compound  space group  case  method  remark  result  expt.
rocksalt-structured GaN with substitutional Si (6.25% of cation sites) and charge-compensating cation vacancies (2.08% of cation sites)  -  fully relaxed Ga$_{44}$Si$_3$N$_{48}$ supercell, one special quasi-random structure  PBEsol  not checked against measurements  a 4.203 angstrom  -
PbAuY  No. 216  -  PBEsol  -  lattice constant a 6.738 angstrom  a = 6.729 Å (diffraction)